A slab cut parallel to the (11-20) plane of ordered Mg0.2Zn0.8S (~8 Å thick, indexed on the ordered crystal's axes) was studied in HSE06@PBE, where its calculated minimum vertical band gap equals 3.742 eV.

Within PBE+D3(BJ), a Cl_Se center (site 1 of 4) in silicon diselenide (P21/c, no. 14) (6.25% Cl substitution) is found to have a net μ_spin per cell of 1 Bohr magnetons and a largest on-site spin moment of 0.229 Bohr magnetons.

Within DFT-PBE, the (100) surface plane of CdSSe4Zn4 (Imm2, no. 44) (8.2 Å thick film) is found to have a surface energy σ of 0.31 J m⁻².

ordered Ta0.5Nb0.5S4 (P422, no. 89) was studied in WC, where its V/N equals 18.3 Å^3/atom.

Within DFT-PBE, an As_Te center (site 2 of 5) in a sheet of ordered MoS0.75Te1.25 (10% As substitution) (remark: doubtful) is found to have a WF of 4.98 eV.

Within DFT-PBEsol, sodium peroxide (P-62m, no. 189) is found to have a unit-cell parameter a of 6.201 Å, a unit-cell edge length c of 4.437 Å, a mass density of 2.629 g/cc, a mean distance to the closest neighbouring atom of 1.940 Å and an average nearest-neighbor distance for oxygen atoms of 1.527 Å. When NaO (P-62m) is measured, a = 6.22, c = 4.47 Å and the density is 2.55 g/cm³ (293 K).

Within DFT (r2SCAN), the (010) surface plane of CN2NbZr2 (Imm2, no. 44) (4.5 Å thick film) is found to have a WF of 2.64 eV.

Within RPBE, bcc Fe (Im-3m) is found to have a N(E) within ~0.2 eV of E_F of 0.936 states/eV per atom, an average Fermi velocity of 4.070 10⁵ m/s, a spin polarisation of the electronic states near the Fermi level of 46.92 % and a largest on-site spin moment of 2.175 Bohr magnetons. Experiment gives Fe (Im-3m) an ordered moment of 2.18 μB (for Fe, spin moment, 3d plus 4s, neutron diffraction).